Cd3HgS3Se in Pm, monoclinic by HSE12s → computed band gap Eg 1.43 eV
LuHBr2 in P63/mmc, hexagonal by CAM-B3LYP → computed band gap Eg 7.57 eV
PbMg2CdTeSSe2 in P1, triclinic by DD-r²SCANH+SOC → computed band gap Eg 2.49 eV
AuCuF6 in R-3, rhombohedral, [0001], [11-20] shear strain component = +1.5% by LDA (remark: doubtful: the gap is so narrow that the bands may be crossed or inverted) → computed band gap Eg 0.07 eV
super-Cmcm InSb, [100] axis strained uniaxially by +1.2% by PBEsol → computed band gap Eg 0.00 eV; vs lab value: unstrained InSb (F-43m): band gap = 0.17 eV (298 K)
TiNiCuAl in P63mc, hexagonal by HISS → computed band gap Eg 0.00 eV
In6S2Se2Te5 in C2/m, monoclinic by LDA → computed band gap Eg 0.00 eV
NiCu5 in P2/m, monoclinic by r²SCAN+rVV10 → computed band gap Eg 0.00 eV
4H-SnS2 by r²SCAN+rVV10 → computed band gap Eg 1.57 eV; vs lab value: band gap = 2.22 eV (4-layer polytype, optical absorption)
BaCuIn5 in P4/mmm, tetragonal by HSE06 → computed band gap Eg 0.00 eV
Cs2PdTe2 in Immm, orthorhombic by HSE06 → computed band gap Eg 1.31 eV
FrRb2Ag3As2 in R-3m, rhombohedral, using the FrRb2Ag3Sb2 cell parameters by HSE06 → computed band gap Eg 1.53 eV
InGaPAs in P3m1, trigonal, +1.6% biaxial strain parallel to (10-10), zero out-of-plane strain by HSE06 → computed band gap Eg 0.58 eV
TaRhAu2 in P4/mmm, tetragonal by WC → computed band gap Eg 0.00 eV
NbRu2Mo5 in I4/mmm, tetragonal by rev-vdW-DF2 → computed band gap Eg 0.00 eV
MoCl6 in P-31m, trigonal, 1 GPa by r²SCAN+D3(BJ) → computed band gap Eg 1.06 eV
Ti2TaN3 in Immm, orthorhombic by PBEsol → computed band gap Eg 0.00 eV
B3As2Sb in Imm2, orthorhombic by r²SCANh → computed band gap Eg 1.49 eV
Ga5P4Sb in Imm2, orthorhombic by SG4 → computed band gap Eg 0.53 eV
TiTaMnNi in F-43m, +1% biaxial strain in the (001) plane, other dimensions held by HSE06 → computed band gap Eg 0.00 eV
Ag4Au2TaNbS8 in P-4m2, tetragonal, under biaxial strain of -2% in the (001) plane by HSE06 → computed band gap Eg 2.18 eV
Ba4SSe3 in Pmmm, orthorhombic by HSE06 → computed band gap Eg 2.86 eV
Mg4Se7O in R3, rhombohedral by HSE06 → computed band gap Eg 2.10 eV
B2S3 in Cmc21, orthorhombic, [100] axis strained uniaxially by -0.5% by PBEsol → computed band gap Eg 1.80 eV; vs lab value: unstrained B2S3 (phase not stated): band gap = 3.7 eV
FeTaTeSe2 in Pm, monoclinic by rVV10 (remark: not the ground state) → computed band gap Eg 0.00 eV
In3Al2AsSb4 in R3m, at 2 GPa by optPBE-vdW → computed band gap Eg 0.00 eV
HgIn2Se4 in P-42m by HSE12 → computed band gap Eg 1.75 eV; vs lab value: HgIn2Se4 (I-4): band gap = 1.45 eV
CaMg3As2N6 in P1, triclinic by HSE06 → computed band gap Eg 3.91 eV
LaCuAl3 in I4mm, on the lattice of LaAuAl3 by HSE06 → computed band gap Eg 0.00 eV
CuInZrSe3 in P21/m, monoclinic by r²SCAN0 → computed band gap Eg 1.59 eV
Mg4HgS2Se3 in R3m, rhombohedral by M06-SX → computed band gap Eg 1.90 eV
Zr4CN3 in R-3m, rhombohedral, [0001], [1-100] shear strain component = +3% by r2SCAN → computed band gap Eg 0.00 eV